DFT results

At the r2SCAN level, H4 Rb4 S3 Te1 in Cm shows a static dielectric constant κ of 7.
According to PBEsol, ordered Si0.5Ge0.5 in Cm (pressurized to 3 GPa) has a lowest zone-centre optic mode frequency (negative when imaginary) of 84.12 1/cm.
According to HSE06, Au3 Rb1 S2 in P-3m1 has a heat of formation of -0.5 eV/atom.
At the PBEsol level, B1 Co2 Ge1 Y1 in I4mm shows an elastic stiffness c33 of 158.1 GPa, an elastic stiffness c44 of 123.2 GPa, a direction-averaged ωp of 4.611 eV, an intraband plasma energy for polarisation parallel to the basal plane of 3.618 eV, an ωp ∥ c of 6.132 eV and a product of resistivity and electron mean free path, averaged over directions of 11.61 10⁻¹⁶ Ω m².
According to r2SCAN, Ga6 N8 Sn1 Zn1 in P-42m has a volume of 12 Å³ per atom.
At the SOGGA level, As1 C2 Ga1 Ta4 in P-6m2 (with the lattice vectors of Ta4SnC2As) shows a N(E) within ~0.2 eV of EF of 0.346 states/eV per atom.
According to PET-OMAD-S (machine-learned potential), Se2 Ti1 in Pbcn ((001) plane strained biaxially by -2.4%, remaining dimensions unchanged) has a lowest zone-centre optic mode frequency (negative when imaginary) of 68.30 1/cm.
At the LDA level, As1 Be1 Na1 in P6_3/mmc shows a volume of 18 Å³ per atom. Measurements on As1 Be1 Na1 (P63/mmc) find a volume of 18.85 Å³/atom (diffraction).
At the optB86b-vdW level, Ni2PdS4 in Cmmm (at 12 GPa) shows a N(E) within ~0.2 eV of EF of 0.561 states/eV per atom.
According to PET-OMat-S+D3(BJ) (machine-learned potential), α-RbN3 in I4/mcm has a heat of formation of -0.3 eV/atom. Experiment gives RbN3 (I4/mcm) a formation enthalpy of -0.2929 kJ/mol (thermochemical measurement).
At the r2SCAN level, Al2 As4 Ga3 In1 P2 in P1 shows a density ρ of 4.489 g cm⁻³, an average nearest-neighbor distance ⟨dNN⟩ of 2.414 Å, a unit cell dimension a of 6.942 Å, a unit cell dimension b of 6.943 Å, a c-axis length of 6.944 Å and an average distance d_avg from Ga to the 4 nearest atoms of 2.432 Å.
At the PBEsol level, Bi2 O7 Sr2 in Imma shows a volume of 15 Å³ per atom.
According to r2SCAN, cubic Ni4N (under biaxial strain of -0.8% in the (001) plane) has a volume of 10 Å³ per atom.
According to PET-MAD-S 1.6 (machine-learned potential), RbBrCl2 in R-3m has a modulus of rigidity (Hill average) of 6.40 GPa, a modulus of elasticity (Hill average) of 16.56 GPa, an elastic stiffness c11 of 22.67 GPa, an elastic stiffness c12 of 10.88 GPa, an elastic stiffness c13 of 4.88 GPa and an elastic stiffness c33 of 34.01 GPa.
At the HSE06 level, Ca1 O7 Ti2 Zr1 in C2 (remark: doubtful: it includes the strain energy of another functional's geometry) shows a heat of formation of -3.3 eV/atom. Measurements on Ca1 O7 Ti2 Zr1 (zirconolite, C2/c) find a formation enthalpy of -3713.8 kJ/mol (298.15 K, oxide melt solution calorimetry).
At the PBEsol level, GaAl2PAs2 in I-4m2 shows an aggregate shear-wave velocity VS of 3.342 km/s and an elastic-constant Debye temperature TD of 395.0 K.
According to HSE06, Ag1 Ca1 In5 in P4/mmm has a calculated band gap Eg of 0.0 eV.
According to MACE-MPA-0 (machine-learned potential), Ni2 Re1 Ti3 in P4/mmm (under uniaxial strain of +1.5% in the [100] direction) (remark: without LO-TO splitting) has a highest optical phonon frequency at Γ of 272 1/cm.
At the r²SCAN+rVV10 level, Cu7 Si1 in Fm-3m shows a calculated band gap Eg of 0.0 eV.
At the TM level, Nb4 Ta1 W1 in P2/m shows a volume of 17 Å³ per atom.
According to PBEsol, Ag1 Au6 Pd1 in I4/mmm (remark: doubtful) has a N(E) within ~0.2 eV of EF of 0.325 states/eV per atom.
At the mBEEF level, As1 Mg1 P1 Si1 in I2_12_12_1 shows a volume of 22 Å³ per atom.
According to HSE06, Br2 Cl1 I3 Rb2 Zr1 in Cm has a heat of formation of -1.7 eV/atom.
According to PET-OMAD-S (machine-learned potential), C2 Mo3 P1 in R32 has an aggregate shear-wave velocity VS of 4.499 km/s and an elastic-constant Debye temperature TD of 658.2 K.
According to PBEsol+DMFT, C1 Nb2 P2 in C2/m has a largest paramagnetic-state d-shell local moment at long times of 0.000 μB, a largest instantaneous d-shell magnetic moment of 1.688 μB and a quasiparticle mass enhancement 1/Z of 1.054.
At the r2SCAN level, Ag1 N2 Pd1 in P6_3/mmc shows a calculated band gap Eg of 0.0 eV.
According to r2SCAN, Ba1 F1 N1 Sr1 in R3m (remark: doubtful) has a directionally averaged hole effective mass (harmonic mean) of 5.510 m_e.
At the rigid-ion Morse (force field) level, rocksalt SrO in Fm-3m ([001]–[110] shear strain: +2.4%) shows a lowest zone-centre optic mode frequency (negative when imaginary) of 293.8 1/cm.
According to PBEsol, Al2 C1 N1 O1 Sc1 in R-3m (remark: doubtful: the gap is so narrow that the bands may be inverted) has a directionally averaged hole effective mass (harmonic mean) of 0.423 m_e.
At the PET-OMAD-S (machine-learned potential) level, Ga1 La1 Se2 in P2_1/m shows a heat of formation of -1.3 eV/atom.
At the rev-vdW-DF2 level, In1 Sc1 Se3 Zn1 in Cmcm (under biaxial strain of +2% in the (010) plane) shows a total energy per atom referenced to zero strain of 4.688 meV/atom and a mean in-plane stress σ∥ (positive = tensile) of 1.580 GPa.
At the PBEsol level, C1 N2 Rb2 in C2/m shows a bulk modulus K of 29 GPa.